ZnSnO3 [Pnma] | HSE06@PBE | theoretical direct gap E_g,dir 2.648 eV; vs experiment: ZnSnO3 (R-3): optical gap = 3.7 eV (at an unstated temperature, by optical absorption)
InSc5N6 [P-6m2] | B3LYP | theoretical direct gap E_g,dir 2.809 eV
Te5Se7 [P1], +2% biaxial strain in the (001) plane | r²SCAN+D3(BJ) | theoretical direct gap E_g,dir 0.391 eV
Hf3Ge3N8 [R3] | PBE0@PBE | theoretical direct gap E_g,dir 3.038 eV
B2 CsBr, at 1.5 GPa | GW (G0W0 from LDA) | theoretical direct gap E_g,dir 6.744 eV; vs experiment: CsBr (Pm-3m) at ambient pressure: band gap = 7.3 eV
Cu3TeS3Cl [R3m] | HSE06 | theoretical direct gap E_g,dir 1.968 eV
tetragonal PbTiO3, -2.4% biaxial strain in the (001) plane | GW (G0W0 from PBE) | theoretical direct gap E_g,dir 4.386 eV
La4N2O3 [P-6m2], at 1.5 GPa | LAK | theoretical direct gap E_g,dir 0.441 eV
ordered CdS0.8Se0.2 [Cm] | WC | theoretical direct gap E_g,dir 0.968 eV
Bi3SbTe6, freestanding sheet, +1.2% biaxial strain in its plane | r2SCAN | theoretical direct gap E_g,dir 1.304 eV
CdZnSSe [Pmm2], -1% biaxial strain in the (010) plane | PBE | theoretical direct gap E_g,dir 0.870 eV; vs experiment: Cd0.5Zn0.5S0.5Se0.5 (wurtzite, P63mc): band gap = 2.43 eV (film, 300 K, optical transmission)
ScTaO4 [P-4m2], at 7.5 GPa | PBEsol | theoretical direct gap E_g,dir 2.956 eV
wurtzite ZnO [P63mc] | r2SCAN | theoretical direct gap E_g,dir 1.224 eV; vs experiment: band gap = 3.3 eV (hexagonal)
In2Si2O7 [C2/m], +2.4% uniaxial strain along [100] | GLLB-SC | theoretical direct gap E_g,dir 5.492 eV
CO2 [P3_121] | GW (G0W0 from PBE) | theoretical direct gap E_g,dir 9.314 eV
Mg2CdZn3O6 [P3m1] | PBEsol | theoretical direct gap E_g,dir 0.394 eV
BiPb2TaO6 [Pmm2] | HSEsol | theoretical direct gap E_g,dir 2.523 eV
TlAlO2 [Fd-3m], on the lattice of KAlO2 | HSE06@PBE | theoretical direct gap E_g,dir 3.762 eV
Bi2Te3 [Pnma] | r²SCAN+rVV10 | theoretical direct gap E_g,dir 0.761 eV; vs experiment: Bi2Te3 (R-3m): smallest direct gap = 0.18 eV
Ga3AlAs3Sb [Cm], +0.8% uniaxial strain along [001] | r2SCAN | theoretical direct gap E_g,dir 0.741 eV
LuVO4 [P2_1], on the lattice of LuNbO4 | PBE | theoretical direct gap E_g,dir 1.951 eV; vs experiment: unstrained LuVO4 (I41/amd): band gap = 3.79 eV (normal-incidence reflectance maximum)
CsSrCl3 [Cmcm] | HSE06@PBE | theoretical direct gap E_g,dir 6.820 eV
α-TeO2, +1.5% biaxial strain in the (100) plane | PBE | theoretical direct gap E_g,dir 2.955 eV; vs experiment: unstrained TeO2 (alpha-TeO2 (paratellurite), P41212): smallest direct gap = 3.79 eV (powder, diffuse reflectance spectroscopy)
MgCdZn2O4 [Pm], +3% shear strain between [100] and [010] | PBE0@PBE | theoretical direct gap E_g,dir 3.049 eV
Mg2SiGeO6 [Cm] | vdW-DF-cx | theoretical direct gap E_g,dir 3.081 eV
YScAl2N4 [Pmm2], -2% biaxial strain in the (001) plane | LDA | theoretical direct gap E_g,dir 0.644 eV
Sn2SSe [Pmn21], at 1.5 GPa | HSE06 | theoretical direct gap E_g,dir 1.229 eV
ordered KCl0.75Br0.25 [Pmmm] | r2SCAN | theoretical direct gap E_g,dir 5.648 eV
ordered Hf0.5Ti0.5S2 [P-3m1], +2% biaxial strain in the (0001) plane | HSE06 | theoretical direct gap E_g,dir 1.144 eV
SiCl3 [C2/m] | rev-vdW-DF2 | theoretical direct gap E_g,dir 4.889 eV
YSc4GaN6 [C2], on the lattice of YSc4InN6 | r2SCAN | theoretical direct gap E_g,dir 1.744 eV
ordered In0.75Al0.25N [Pm], +1.5% biaxial strain in the (100) plane | PBE0@PBE | theoretical direct gap E_g,dir 1.951 eV